Computed values

Compound	Symmetry	System	lab value	Theory	Remark	Result
LiCdGaTe3	Cm	-	-	DFT-LDA	-	hole effective mass mh* harmonically averaged over directions 0.272 m₀
Bi2In2S5O	P1	-2.25% biaxial strain in the (010) plane	-	r2SCAN meta-GGA	-	elastic strain energy 7.195 meV atom⁻¹; average of the two in-plane principal stresses (tension taken as positive) -2.215 GPa
Ag2CdSiSeTe3	Cm	-	-	PET-OMat-S (machine-learned potential)	without LO-TO splitting	highest phonon wavenumber at q = 0 (without LO–TO splitting) 350 cm-1
NbW3	Immm	-	-	r2SCAN meta-GGA	-	formation energy -0.06 eV atom⁻¹
Bi2PY3	P-3m1	-	-	MACE-MPA-0 (machine-learned potential)	-	cell volume per atom 28.3 Å^3/atom
B2PSb	R3m	-	-	PBEsol+D3	-	cell volume per atom 14.7 Å^3/atom
RbIBr2	R-3m	-	-	r2SCAN meta-GGA	-	calculated Eg 2.04 eV
AlCl3	R-3	at 1.5 GPa	AlCl3 (C2/m) at ambient pressure: volume 22.09 Å³/atom (diffraction)	DFT-LDA	-	cell volume per atom 19.7 Å^3/atom
Co4GeMn3	I4/mmm	(100)-plane biaxial strain: +1.6%, cell clamped out of plane	-	r2SCAN meta-GGA	-	N(E) within ~0.2 eV of EF 0.659 states/eV per atom; spin polarization near the Fermi level 67.95 %; maximum site-projected spin moment 3.207 Bohr magnetons; elastic strain energy 8.670 meV atom⁻¹; average of the two in-plane principal stresses (tension taken as positive) 7.084 GPa
O6PbSc2Ti	R3	+3.6% (0001) biaxial strain	-	HSE06 hybrid DFT	-	calculated Eg 3.59 eV
Al6AsP3Sb2	P3m1	+0.5% strain applied along the [0001] axis	-	LC-ωPBE	-	calculated smallest direct gap 5.406 eV
GaN4PZn2	I-4	+1% (001) biaxial strain	-	PET-MAD-S 1.6 (machine-learned potential)	without LO-TO splitting	highest phonon wavenumber at q = 0 (without LO–TO splitting) 860 cm-1
O2S	P212121	+4.5% shear, axes [001] and [010]	-	r²SCAN+D4	-	calculated smallest direct gap 3.189 eV
MnO	Cmc21	-	MnO (Fm-3m): band gap 3.6 eV (298 K)	HSE06 hybrid DFT	doubtful: it relaxed to a cell whose proportions differ from the given one's by over 8%	calculated Eg 1.95 eV
CrRh4	I4/m	+0.5% uniaxial strain along [100]	-	DFT (PBEsol)	-	net spin moment 0.26 μB per atom
AuBiCsNa	Ama2	-	-	DFT-LDA	-	hole effective mass mh* harmonically averaged over directions 0.247 m₀